DFT results

Task: estimate the SCAN+rVV10 result for Y8C3N in R-3m, No. 166 (remark: doubtful: it includes the strain energy of another functional's geometry).
Answer: formation enthalpy -0.68 eV/atom

Measurements on SnTe (ferroelectric distorted rock salt, 1 unit cell thick, Fm-3m) find a band gap of 1.5 eV (few layers, film, 0.63 nm, (001) face, 4.7 K, scanning tunneling spectroscopy).
Q: What does DFT (LDA) give for a sheet of SnTe in Pnma, No. 62 (2-layer)?
A: The calculated band-gap energy is 0.44 eV.

Q: What does HSEsol give for a neutral missing silicon atom in Zr2CoSi in Pmc21, No. 26 (32-atom supercell)?
A: The electronic density of states near the Fermi level (within about 0.4 eV) is 0.616 states/eV per atom.

Task: estimate the DFT-PBEsol result for Zr3TiNb2Sb2 in I4mm, No. 107.
Answer: electronic density of states near the Fermi level (within about 0.4 eV) 0.711 states/eV per atom, G_VRH 63.23 GPa, Hill Young's modulus EH 163.5 GPa, highest Γ-point phonon frequency of the simulation cell 232.0 cm⁻¹, energy relative to the composition-weighted average of Ti2NbSb and Zr2NbSb in their P4/mmm forms 22.27 meV atom⁻¹ and Poisson's ratio (Voigt–Reuss–Hill average) 0.293